Task: estimate the r2SCAN result for YZn₂Ga₂ in #139.
Answer: calculated VBM–CBM gap 0.0 eV

Task: estimate the HSE06 result for Tl₂NiF₄ in #139.
Answer: calculated VBM–CBM gap 4.4 eV

Task: estimate the DD-r2SCANH with spin-orbit coupling result for Zn₃SeO₆ in #146.
Answer: calculated VBM–CBM gap 3.6 eV

Q: What does an optimally tuned hybrid give for β-CaB₄O₇?
A: The calculated VBM–CBM gap is 10.5 eV.

Task: estimate the HSE06 result for Lu₂O₂(SeO₃) in #9.
Answer: calculated VBM–CBM gap 4.6 eV

Task: estimate the HSE06 result for Ta2O5 in Pmmm.
Answer: calculated VBM–CBM gap 1.6 eV
In the lab, Ta2O5 (phase not stated) shows a band gap of 3.9 eV.

Task: estimate the r2SCAN+U result for HgFe2OF5 in I-4m2.
Answer: calculated VBM–CBM gap 2.9 eV

Task: estimate the HSE06+D3 result for C4H2S4 in P1.
Answer: calculated VBM–CBM gap 1.5 eV

Task: estimate the HSE06 with spin-orbit coupling result for TlLuMg₃S₅ in #160.
Answer: calculated VBM–CBM gap 2.4 eV

Task: estimate the HSE06 result for AgBiSnSe₃ in #12.
Answer: calculated VBM–CBM gap 0.3 eV

Task: estimate the HSE06 result for Cs₂NaCeF₆ in #225.
Answer: calculated VBM–CBM gap 4.5 eV

Task: estimate the HSE06 result for V₂O₅ in #199.
Answer: calculated VBM–CBM gap 4.4 eV
As measured, V2O5 (Pmmn) has a band gap of 2.3 eV.

Task: estimate the r2SCAN result for (NS₂F₄)(AsF₆) in #4.
Answer: calculated VBM–CBM gap 5.2 eV

Q: What does r2SCANh give for BaPbSe₂ in #166?
A: The calculated VBM–CBM gap is 2.4 eV.

Q: What does r2SCAN+U give for Mn2FeVO6 in R3?
A: The calculated VBM–CBM gap is 0.8 eV.

Task: estimate the r2SCAN result for CaRhPdB2 in F222.
Answer: calculated VBM–CBM gap 0.0 eV

Task: estimate the r2SCAN+rVV10 result for 2H-TaS₂.
Answer: calculated VBM–CBM gap 0.0 eV

Q: What does r2SCAN give for NaLiLu₂O₄ in #51?
A: The calculated VBM–CBM gap is 4.6 eV.

Task: estimate the HSE06 result for TlSe-type TlInS₂ in #140.
Answer: calculated VBM–CBM gap 1.5 eV
Experiment gives TlInS2 (C2/c) a band gap of 2.2 eV (indirect).

Q: What does r2SCAN give for ErPdB₄ in #139 (remark: 4f levels left out)?
A: The calculated VBM–CBM gap is 0.0 eV.

Task: estimate the r2SCAN result for Na₂BeSnS₄ in #7.
Answer: calculated VBM–CBM gap 3.0 eV

Task: estimate the r2SCAN result for WMo₅BC₃ in #38.
Answer: calculated VBM–CBM gap 0.0 eV

Task: estimate the HSE06 result for delafossite-type CuTaN₂.
Answer: calculated VBM–CBM gap 1.6 eV
In the lab, CuTaN2 (R-3m) shows a band gap of 1.5 eV (delafossite, powder, diffuse reflectance).

Q: What does r2SCAN give for Cs2ThI3Cl3 in Pmn21?
A: The calculated VBM–CBM gap is 4.0 eV.

Task: estimate the HSEsol result for KNaS in #62.
Answer: calculated VBM–CBM gap 3.6 eV

Q: What does HSE06 give for wolframite-type ScTaO4 in P2/c?
A: The calculated VBM–CBM gap is 5.8 eV.

Q: What does HSE06 give for SnICl in #62?
A: The calculated VBM–CBM gap is 3.2 eV.

Q: What does HSE06 give for RbAuCl3 in C2/m?
A: The calculated VBM–CBM gap is 2.0 eV.

Task: estimate the DD-r2SCANH result for NaBF₄ in #215.
Answer: calculated VBM–CBM gap 14.9 eV

Q: What does r2SCANh give for LaBiO2Cl2 in Pmma?
A: The calculated VBM–CBM gap is 5.0 eV.

Q: What does GW (G0W0 from r2SCAN) give for LiBaAgS₂ in #119 (start: r²SCAN)?
A: The calculated VBM–CBM gap is 2.7 eV.

Task: estimate the HSE06 result for LiF in R3m.
Answer: calculated VBM–CBM gap 10.9 eV
Measurements on LiF (Fm-3m) find a band gap of 14.0 eV.